YSc2N (R-3m), (11-20) surface, 8.1 Å film; HSE (remark: doubtful: it includes the strain energy of another functional's geometry); surface formation energy 1.20 J m⁻²
MnCo2Ge (Fm-3m); PBEsol+DMFT; largest screened d-shell local moment in the paramagnetic phase 3.371 μ_B; largest instantaneous d-electron local moment 3.555 μ_B
(101) CoLaSb2 surface (P4/nmm), 11.9 Å film; GGA-PBEsol; near-Fermi-level density of states (DOS, window half-width ≈ 0.2 eV) 0.587 states/eV per atom; spin polarisation in the vicinity of the Fermi level 7.43 %; maximum spin magnetic moment on a single atom 0.905 μ_B
Zn3V2O8 (Cmce), Fe substituting for Zn (site 1 of 2), 1 in 6; LDA+U; net spin magnetic moment per cell 4 μ_B; maximum spin magnetic moment on a single atom 3.611 μ_B
Sn2Zn2SiGeO10 (C2); r²SCAN (remark: doubtful); mh* (harmonic average over directions) 1.458 mₑ
(001) Cr2Ti2C3 surface (C2/m), 9.6 Å film; r²SCAN (remark: doubtful: the cells may be in different spin or electronic states, so their differences needn't come from the stated change); near-Fermi-level density of states (DOS, window half-width ≈ 0.2 eV) 0.435 states/eV per atom
ZrTeS4 (P2/m), sheet, 1 layer; r2SCAN+D3(BJ) (remark: doubtful); effective mass of electrons 0.22 mₑ
sodium zinc arsenate (I-4); SevenNet-l3i5 (machine-learned potential); elastic tensor component C44 26.63 GPa; ν (Hill average) 0.306; speed of sound (longitudinal, polycrystalline) 4.094 km/s; transverse elastic wave velocity in the polycrystal 2.163 km/s; elastic-constant Debye temperature TD 290.3 K
Sn3In5Au4 (I-42m); HSE; calculated electronic band gap 0.00 eV
Mg10SeSTe8 (C222); GGA-PBEsol; effective mass of electrons 0.20 mₑ
Ag8Rh (I4/mmm); HSE; near-Fermi-level density of states (DOS, window half-width ≈ 0.2 eV) 0.286 states/eV per atom
(110) Zr3Sn2Se8 surface (C2/m), 20.0 Å film; GGA-PBEsol; E_vac − E_VBM 5.21 eV
Li2SrAg2P2 (R-3m), Si substituting for P, 1 in 8; r²SCAN; cell length a 4.352 Å; unit-cell parameter c 23.87 Å; average distance from the dopant site to its 10 nearest neighbors 2.836 Å; relative change in volume per atom 0.715 %
NbIr (P4/mmm); GGA-PBEsol; V/N 15.5 Å³/atom [expt.: volume = 15.67 Å³/atom (diffraction)]
InCu4Ca (F-43m), neutral Ca-on-In antisite defect, 24-atom cell, from the pure elements; r²SCAN; energy of formation 0.85 eV
RhTiAs (P31m), Mg-on-Ti substitution, 1 in 9; SevenNet-0 (machine-learned potential); substitutional energy 0.46 eV